Within GGA-PBE, cubic BaPtSi (space group P2₁3) is found to have a lattice parameter a of 6.706 angstrom. Experimentally, it has a = 6.624 Å (single crystal, 293 K, single-crystal X-ray diffraction).

Within PBEsol+D3, a sheet of In2TeSe (space group P63mc) (1 layer) (remark: doubtful) is found to have an EA of 3.97 eV.

The (001) surface of CoNiGeSi (space group P21) (13.6 Å film) was studied in GGA-PBE, where its WF equals 4.71 eV.

The (110) surface of ZrTiO4 (space group Pmc21) (7.2 Å film) was studied in RPBE (remark: doubtful: it includes the strain energy of another functional's geometry), where its γ_surf equals 0.32 J m-2.

Within GGA-PBEsol, Ag3NbO4 (space group C2/c) is found to have an average electron effective mass of 1.94 m0.

Within optB88-vdW, hexagonal MoSSe (space group P6₃mc) is found to have a harmonic mean of the directional hole effective masses of 0.795 m0.

orthorhombic Si₈GeCSn₆ (space group Amm2) was studied in GGA-PBE, where its density of states within about 0.4 eV of the Fermi energy equals 0.163 states/eV per atom and its energy of mixing ΔE_mix (reference states: Si₄GeSn₃ and Si₄CSn₃, both in space group Pmm2) equals -6.450 meV per atom.

monoclinic B₁₁SiAs₂ (space group Cm) (middle dopant–dopant configuration) was studied in RPBE (remark: doubtful: it includes the strain energy of another functional's geometry), where its pairwise interaction energy ΔE_int (positive = repulsive) equals 1.101 eV.

monoclinic Mo₂SbS₂ (space group P2₁/m) was studied in GGA-PBE, where its lattice parameter a equals 6.597 angstrom, its b equals 3.196 angstrom, its c lattice constant equals 9.511 angstrom, its mass per unit volume equals 6.510 g/cc, its average nearest-neighbour interatomic distance equals 2.466 angstrom and its lattice angle β of the conventional cell equals 106.1 deg. As measured, it has a = 6.509, b = 3.182, c = 9.355 Å (powder X-ray diffraction, on the paper's own axes).

The (1 1 0) surface of InP (indium phosphide) (4.2 Å thick film) was studied in GLLB-SC, where its calculated smallest direct gap equals 3.167 eV. Experiment gives bulk InP (F-43m) a band gap of 1.35 eV (300 K).

A 2D sheet of monoclinic W₂Te₃S (space group Cm) (2L) was studied in HSE06@PBE, where its calculated smallest direct gap equals 1.421 eV.

Silicon at the gallium position (next to 6 Ga, 2 Hf and 4 Ti) in tetragonal HfTiGa₄ (space group I4̄m2) (1 out of 16) was studied in GGA-PBEsol, where its substitution energy equals 0.16 eV.